First-principles data

Compound, Symmetry, System, Method, Remark, Result, experimental value
L10 NiPt, P4/mmm, -, r2SCAN, -, average volume per atom 13.1 Å3/atom, -
Sc₄Hf₃O₁₂, "P1, #1", -, HSE06, -, calculated minimum vertical gap between the valence and conduction bands 6.06 eV; calculated E_gap with SO coupling 6.00 eV, -
Ca₂BiNbO₆, "R3, #146", -, r2SCAN, -, average volume per atom 14.0 Å3/atom, -
Ba₃SrTi₄O₁₂, "I4mm, #107", -, r²SCAN+rVV10, -, formation energy from the elements -3.49 eV/atom, -
ScPt5Pb2, I4/mmm, -, r2SCAN, -, volumetric mass density 14.42 g cm⁻³; ΔE vs. competing phases 90 meV atom⁻¹; cohesive energy per atom 5.38 eV/atom; DOS at the Fermi level 0.56 per eV per atom, -
CsLi₃MgTe₃, "Cmme, #67", -, G0W0 from r²SCAN (with r²SCAN's spin-orbit coupling added), -, smallest direct bandgap in single-shot GW (G₀W₀) with spin–orbit effects 3.65 eV; calculated minimum direct gap minus fundamental gap from G0W0 with spin-orbit coupling 0.00 eV, -
CaCu(PO4)(OH), P212121, -, r2SCAN, the magnetic order is undecided, largest atomic magnetic moment 0.69 μB; magnetization 0.13 T; magnetic energy difference ΔE = E_other − EFM (lowest-energy other order) 0.0 meV per magnetic atom, -
Li₃AgBi₄Se₈, "R3̄m, #166", -, r²SCAN+rVV10, -, hydrogenic acceptor binding energy 1.8 meV; aB* of a hydrogen-like acceptor 46.2 Å; hydrogenic donor ionization energy ED 0.5 meV; donor Bohr radius 165.1 Å; static dielectric constant for point-charge screening 86.0, -
LiZr2TaC2S2, P63mc, -, r2SCAN, -, formation energy from the elements -1.31 eV/atom, -
N-niobia, -, -, DD-RSH-CAM with spin-orbit coupling, -, calculated band gap 4.01 eV, Nb2O5 (phase not stated): band gap 3.4 eV (n-type)
La₁₅MoO₁₆Se₃S₈Cl, "Pm, #6", -, r2SCAN, the magnetic order is undecided, net magnetization 0.09 μB per atom, -
α-lithium vanadium oxyphosphate, -, -, r²SCAN+U, -, K0 91 GPa, -
Sr₃SnSe₄, "I4̄3m, #217", -, r2SCAN, -, formation energy from the elements -1.86 eV/atom, -
ArXe₃₅, "P6̄m2, #187", -, rev-vdW-DF2, -, formation energy from the elements -0.16 eV/atom, -
Ca₇CuW₈O₃₂, "P4̄, #81", -, r²SCAN+U+rVV10, the magnetic order is undecided, net magnetization 0.02 μB per atom, -
LiBi3O8, Cmmm, -, r²SCAN+rVV10, -, formation energy from the elements -1.08 eV/atom, -
Sc3Nb3Os8Sn2, Pm-3m, -, r²SCAN+rVV10, -, formation energy from the elements -0.34 eV/atom, -
Co8Se3S13, Pm, -, r2SCAN, -, average volume per atom 15.0 Å3/atom, -
barium digermanide (BaGe₂), "P4₃32, #212", -, r2SCAN, -, average volume per atom 27.9 Å3/atom, BaGe2 (I41/amd): volume 27.93 Å³/atom (diffraction)
CsCl-type nickel beryllide, -, -, r2SCAN, the magnetic order is undecided, largest atomic magnetic moment 0.08 μB; magnetization 0.05 T; absolute value of the spin polarization at EF 31 %, -
Ba₃As₂S₆ (112̄0), "R3c, #161", against: CdTe, "HSE06, with the vacuum from r²SCAN+rVV10", -, ionization energy I from DFT-HSE06 5.20 eV; E_vac − EC (HSE06) 2.21 eV, -
Co4Ni5Ge, Cmmm, -, r2SCAN, -, volumetric mass density 9.20 g cm⁻³; cohesive energy per atom 4.68 eV/atom; DOS at the Fermi level 0.764 per eV per atom, -
Ba₂ScInTe₅, "Cmc2₁, #36", -, r²SCAN+rVV10, -, calculated band gap 1.14 eV, -
LaWB₄, "Pbam, #55", -, r²SCAN+rVV10, -, average volume per atom 11.5 Å3/atom, -
BiMoO₄Cl, "Pca2₁, #29", -, r²SCAN+D4, -, average volume per atom 16.0 Å3/atom, -
MnTiN2, P2/c, -, r2SCAN, -, largest atomic magnetic moment 3.92 μB; magnetization 0.00 T; absolute value of the spin polarization at EF 0.00 %; magnetic energy difference ΔE = E_other − EFM (lowest-energy other order) -71 meV per magnetic atom, -
Ga₈O₁₁F₂ (0 0 1), "C2/m, #12", -, r²SCAN+rVV10, -, depth of the valence band maximum below the vacuum level in semilocal DFT 10.25 eV; semilocal electron affinity χ = E_vac − EC 7.14 eV, -
Ta₇V₇WPoO₄₀, "Cm, #8", -, r²SCANh, -, volumetric mass density 4.85 g cm⁻³, -
Si₃₉BC₃₉Sb, "P1, #1", -, r2SCAN, -, formation energy from the elements -0.24 eV/atom, -
K₂PbZnO₄, "Pc, #7", -, r2SCAN, -, formation energy from the elements -1.41 eV/atom, -
Rb3AlO3, P-1, -, r2SCAN, -, volumetric mass density 3.81 g cm⁻³; ΔE vs. competing phases 10 meV atom⁻¹; cohesive energy per atom 4.15 eV/atom, -
Zr₃Sb₂N₂, "R3̄m, #166", -, r2SCAN, -, shear modulus G 23 GPa; Young modulus 61 GPa, -